| compound | symmetry | system | functional | remark | result | observed |
|---|---|---|---|---|---|---|
| ZnAuPd | Cm | -2.25% biaxial strain in the (001) plane | PBEsol | - | theoretical band gap 0.00 eV | - |
| B2Al4P5As | P3m1 | - | SevenNet-0 (machine-learned potential) | without LO-TO splitting | top zone-centre optical mode 598 1/cm | - |
| CrVMoTaC2 | P4mm | +2% uniaxial strain along [110] | MS2 | - | theoretical band gap 0.00 eV | - |
| MnAg2SiS3Se | Cm | - | LAK | doubtful: it includes the strain energy of another functional's geometry | formation enthalpy -0.68 eV atom⁻¹ | - |
| Al2GaScInN5 | Cm | - | HSE06 | - | theoretical band gap 3.21 eV | - |
| Ga2S2Se | Imm2 | - | PET-OMAD-S (machine-learned potential) | - | Voigt–Reuss–Hill shear modulus 24.57 GPa; modulus of elasticity (Hill average) 58.75 GPa; Poisson's ratio (Hill) 0.196; aggregate compressional wave velocity VP 3.922 km s⁻¹; polycrystalline shear wave velocity 2.412 km s⁻¹; θD from the mean sound velocity 281.9 K | - |
| CGeSi6 | R3m | - | r2SCAN | - | ρ 2.978 g/cc; mean NN distance 2.142 Å; cell parameter a 7.353 Å; c 9.044 Å; mean distance between the carbon site and the 4 closest atoms 2.037 Å | - |
| beta-carborundum | - | +1.5% biaxial strain in the (111) plane | LAK | - | atomic volume 10.7 Å3/atom | unstrained SiC (F-43m): volume 10.35 Å³/atom (diffraction) |